{"compound": "orthorhombic SnWO5", "space_group": "Pmc21, no. 26", "method": "DFT (r2SCAN)", "unit-cell parameter a [Å]": 3.760, "b lattice parameter [Å]": 7.674, "cell length c [Å]": 6.390}
{"compound": "rhombohedral IrCo3Si4", "space_group": "R3, no. 146", "system": "Au substitutional on Ir, 1/4 substitution", "method": "DFT (r2SCAN)", "unit-cell parameter a [Å]": 6.353, "cell length c [Å]": 7.847, "⟨d_NN⟩ (dopant site, 13-fold coordination) [Å]": 2.633, "relative variation of the volume per atom [%]": 1.101}
{"compound": "trigonal In3PSb2", "space_group": "P3m1, no. 156", "system": "Cd substitutional on In (next to 1 P and 3 Sb), 1/12 substitution", "method": "DFT (PBE)", "unit-cell parameter a [Å]": 4.498, "cell length c [Å]": 11.23, "⟨d_NN⟩ (dopant site, 4-fold coordination) [Å]": 2.746, "relative variation of the volume per atom [%]": -0.706}
{"compound": "monoclinic NaCuO2", "space_group": "C2/m, no. 12", "method": "DFT (PBE)", "unit-cell parameter a [Å]": 6.635, "b lattice parameter [Å]": 2.773, "cell length c [Å]": 6.139, "lattice angle β of the conventional cell [deg]": 120.4, "experimental value": "a = 6.351, b = 2.747, c = 6.103 Å (powder, time-of-flight neutron diffraction, on the paper's own axes)"}
{"compound": "Mg2AsCl", "space_group": "P3m1", "system": "S substituting for Cl, under -1.2% of biaxial strain in the (0001) plane (on the ordered crystal's own axes), 1 in 9", "method": "DFT (PBEsol)", "unit-cell parameter a [Å]": 3.984, "cell length c [Å]": 6.571, "mean dopant–nearest-neighbour distance [Å]": 2.408, "relative variation of the volume per atom [%]": 0.489}
{"compound": "monoclinic In3BAs4", "space_group": "Pm, no. 6", "system": "Fe substitutional on In (site 2 of 3), 8.33% Fe doping", "method": "DFT (PBE)", "unit-cell parameter a [Å]": 6.797, "b lattice parameter [Å]": 3.985, "cell length c [Å]": 7.224, "⟨d_NN⟩ (dopant site, 4-fold coordination) [Å]": 2.479, "relative variation of the volume per atom [%]": -2.618}
{"compound": "InGaP2", "space_group": "R3m", "system": "Zn substituting for In (site 1 of 2), 1 in 8", "method": "DFT (PBEsol)", "unit-cell parameter a [Å]": 3.965, "cell length c [Å]": 39.26, "⟨d_NN⟩ (dopant site, 4-fold coordination) [Å]": 2.339, "relative variation of the volume per atom [%]": -1.905}
{"compound": "Hf2S", "space_group": "P63/mmc", "system": "N substituting for S, 1 in 8", "method": "DFT (PBE)", "unit-cell parameter a [Å]": 3.367, "cell length c [Å]": 11.63, "⟨d_NN⟩ (dopant site, 6-fold coordination) [Å]": 2.440, "relative variation of the volume per atom [%]": -2.236}
{"compound": "rock-salt PbSe", "space_group": "Fm-3m", "method": "DFT (LDA)", "unit-cell parameter a [Å]": 6.031, "volumetric mass density [g/cm3]": 8.665, "average nearest-neighbor distance [Å]": 3.016, "shortest interatomic distance d_min [Å]": 3.016, "experimental value": "a = 6.12 Å (cF8), density = 8.1 g/cm³ (clausthalite, 288 K)"}
{"compound": "PbFCl-type LaOCl", "system": "N substitutional on O, 1/8 substitution", "method": "DFT (PBE)", "unit-cell parameter a [Å]": 4.165, "cell length c [Å]": 6.921, "⟨d_NN⟩ (dopant site, 4-fold coordination) [Å]": 2.433, "relative variation of the volume per atom [%]": 0.784}
{"compound": "CaBi2", "space_group": "Cmcm", "method": "DFT (r2SCAN)", "unit-cell parameter a [Å]": 4.778, "b lattice parameter [Å]": 17.33, "cell length c [Å]": 4.530, "volumetric mass density [g/cm3]": 8.108, "average nearest-neighbor distance [Å]": 3.272, "shortest interatomic distance d_min [Å]": 3.155, "experimental value": "a = 4.696, b = 17.081, c = 4.611 Å (orthorhombic ZrSi2 type, 300 K, powder XRD, on the paper's own axes)"}
{"compound": "Cd2HgZnTe4", "space_group": "I-4", "method": "DFT (PBE)", "unit-cell parameter a [Å]": 6.524, "cell length c [Å]": 13.00}
{"compound": "trigonal In3La3TlGa2", "space_group": "P3, no. 143", "method": "DFT (PBE)", "unit-cell parameter a [Å]": 7.862, "cell length c [Å]": 4.610}
{"compound": "tetragonal Sn2GeSi5", "space_group": "P-42m, no. 111", "system": "In substitutional on Ge, 1/4 substitution", "method": "DFT (r2SCAN)", "unit-cell parameter a [Å]": 5.768, "cell length c [Å]": 5.794, "⟨d_NN⟩ (dopant site, 4-fold coordination) [Å]": 2.583, "relative variation of the volume per atom [%]": 1.412}
{"compound": "ZnSnO3", "space_group": "C2/m", "method": "DFT (PBEsol)", "unit-cell parameter a [Å]": 12.87, "b lattice parameter [Å]": 3.240, "cell length c [Å]": 6.065, "lattice angle β of the conventional cell [deg]": 104.0}
{"compound": "hexagonal NbSeTe", "space_group": "P63mc, no. 186", "method": "PBE+D3(BJ)", "unit-cell parameter a [Å]": 3.511, "cell length c [Å]": 13.10, "volumetric mass density [g/cm3]": 7.110, "average nearest-neighbor distance [Å]": 2.654, "mean interlayer spacing ⟨d⟩ [Å]": 6.550}
{"compound": "tetragonal Zr2N", "space_group": "P42/mnm, no. 136", "system": "O substitutional on N, 1/8 substitution", "method": "DFT (PBEsol)", "unit-cell parameter a [Å]": 5.369, "cell length c [Å]": 3.272, "⟨d_NN⟩ (dopant site, 6-fold coordination) [Å]": 2.268, "relative variation of the volume per atom [%]": -0.150}
{"compound": "trigonal InGa2SbAs2", "space_group": "P3m1, no. 156", "method": "DFT (PBEsol)", "unit-cell parameter a [Å]": 4.217, "cell length c [Å]": 10.34}
{"compound": "rhombohedral TiTaCN", "space_group": "R3m, no. 160", "system": "Bi substitutional on Ti, 1/13 substitution", "method": "DFT (r2SCAN)", "unit-cell parameter a [Å]": 3.105, "cell length c [Å]": 15.33, "⟨d_NN⟩ (dopant site, 6-fold coordination) [Å]": 2.329, "relative variation of the volume per atom [%]": 2.600}
{"compound": "rhombohedral Nb2CS2", "space_group": "R-3m, no. 166", "system": "P substitutional on S, 1/14 substitution", "method": "r²SCAN+D3(BJ)", "unit-cell parameter a [Å]": 3.273, "cell length c [Å]": 25.43, "⟨d_NN⟩ (dopant site, 3-fold coordination) [Å]": 2.510, "relative variation of the volume per atom [%]": -0.373}
{"compound": "monoclinic Sc3InN4", "space_group": "C2/m, no. 12", "method": "DFT (PBEsol)", "unit-cell parameter a [Å]": 11.09, "b lattice parameter [Å]": 6.378, "cell length c [Å]": 5.546, "lattice angle β of the conventional cell [deg]": 109.5}
{"compound": "half-Heusler TiNiSi", "system": "Rh substitutional on Ni, 1/8 substitution", "method": "DFT (PBEsol)", "unit-cell parameter a [Å]": 5.554, "⟨d_NN⟩ (dopant site, 8-fold coordination) [Å]": 2.461, "relative variation of the volume per atom [%]": 2.051}
{"compound": "gamma-SnF2", "space_group": "P41212, no. 92", "system": "In substitutional on Sn, 12.5% In doping", "method": "DFT (PBEsol)", "unit-cell parameter a [Å]": 5.052, "cell length c [Å]": 8.050, "⟨d_NN⟩ (dopant site, 4-fold coordination) [Å]": 2.205, "relative variation of the volume per atom [%]": -1.540}
{"compound": "α-Sr2VO4", "method": "DFT (PBEsol)", "unit-cell parameter a [Å]": 3.783, "cell length c [Å]": 12.60, "volumetric mass density [g/cm3]": 5.347, "average nearest-neighbor distance [Å]": 2.085, "shortest interatomic distance d_min [Å]": 1.891, "experimental value": "a = 3.834, c = 12.57 Å (tetragonal, polycrystal, powder X-ray diffraction)"}